With rVV10, we obtain for C4H3N3 (Pc, no. 7) a V/N of 10 Å³ per atom. Experiment gives it a volume of 10.74 Å³/atom (158 K, diffraction).

With HSE06, we obtain for CrAl3 (I4/mmm, no. 139) (uniaxially strained by +1% along [001]) (remark: not the ground state) a DOS within ~0.2 eV of E_F of 0.232 states/eV per atom, a spin polarization around the Fermi energy of -26.81 % and a largest local magnetic moment (spin contribution) of 3.145 μ_B.

With r2SCAN, we obtain for Cu6In2BiSb (P-6m2, no. 187) a R(589 nm) of 75.71 %, an absorption index k at 589 nm of 4.712, an optical constant n at 193 nm of 0.782 and an absorption index k at 193 nm of 2.116.

With SevenNet-0 (machine-learned potential), we obtain for MnZn7 (R-3m, no. 166) an elastic tensor component C44 of 8.88 GPa, a VRH Poisson's ratio of 0.454, a polycrystalline longitudinal sound velocity of 3.071 km/s, a speed of sound (shear waves, polycrystal) of 0.890 km/s and an elastic-constant Debye temperature T_D of 124.2 K.